SnGaYSi (space group P4/mmm, tetragonal), under biaxial strain of +3% in the (110) plane
functional: SG4
volume: 21.3 Å³/atom

Sc₄La₂As₂S (space group Cm, monoclinic)
functional: HSE06
volume: 24.1 Å³/atom

NiRbCsC₂ (space group P6̄m2, hexagonal)
functional: PBEsol
volume: 24.6 Å³/atom

Ca3Ti2O7 (space group Cmc21), at 20 GPa
functional: r2SCAN
volume: 10.9 Å³/atom

ordered Ag₂ZnSn₀.₅Si₀.₅O₄ (space group P1, triclinic), under biaxial strain of -2.4% in the (100) plane
functional: MACE-MPA-0 (machine-learned potential)
volume: 14.3 Å³/atom

Ir₂Co₄TaTi (space group Pmm2, orthorhombic)
functional: r2SCAN
remark: doubtful
volume: 12.9 Å³/atom

Mg4SSe2Te (space group I-42m)
functional: PET-MAD-S 1.6 (machine-learned potential)
volume: 27.0 Å³/atom

TlSbTe₂ (space group R3m, rhombohedral)
functional: r2SCAN
volume: 34.7 Å³/atom
observed: TlSbTe2 (R-3m): volume 32.93 Å³/atom (diffraction)